{"formula": "InNi₃", "sg": "Pm-3m", "case": "+1.2% [001] uniaxial strain", "xc": "DFT-LDA", "calculated bandgap [eV]": 0.00, "expt.": "unstrained InNi3 (P63/mmc): band gap 0 eV (a metal, no gap)"}
{"formula": "gallium arsenate", "sg": "I4₁/amd", "xc": "r²SCAN", "formation energy per atom [eV atom⁻¹]": -1.46, "expt.": "GaAsO4 (P3121): formation enthalpy -240.6 kcal/mol (298 K)"}
{"formula": "Sc4SeS5", "sg": "Pm", "xc": "DFT-LDA", "remark": "doubtful: it includes the strain energy of another functional's geometry", "enthalpy of mixing ΔH_mix from the P21/m end members Sc₂Se₃ and Sc₂S₃ [meV atom⁻¹]": 1.855}
{"formula": "ScAlN2", "sg": "C2/m", "xc": "GGA-PBEsol", "lowest ω_opt(Γ) (< 0 if imaginary) [cm^-1]": 210.4}
{"formula": "Ca₂SSe", "sg": "R-3m", "case": "ε_biax = +1.5% in the (0001) plane", "xc": "HSE", "calculated lowest direct band-gap energy E_dir [eV]": 4.089}
{"formula": "InTi₂P", "sg": "P6₃/mmc", "xc": "r²SCAN", "mass per unit volume [g/cm3]": 5.536, "mean nearest-neighbour distance [Å]": 2.537, "cell parameter a [Å]": 3.411, "c [Å]": 14.38, "mean distance between the phosphorus site and the 6 closest atoms [Å]": 2.388}
{"formula": "Al₂Ga₂In₃P₇", "sg": "R3m", "xc": "r²SCAN", "remark": "without LO-TO splitting", "highest optical phonon frequency at Γ [cm^-1]": 460}
{"formula": "Pb₅Si₇", "sg": "P3m1", "xc": "PET-OMAD-S (machine-learned potential)", "remark": "doubtful: it relaxed to a cell whose proportions differ from the given one's by over 8%", "formation energy per atom [eV atom⁻¹]": 0.41}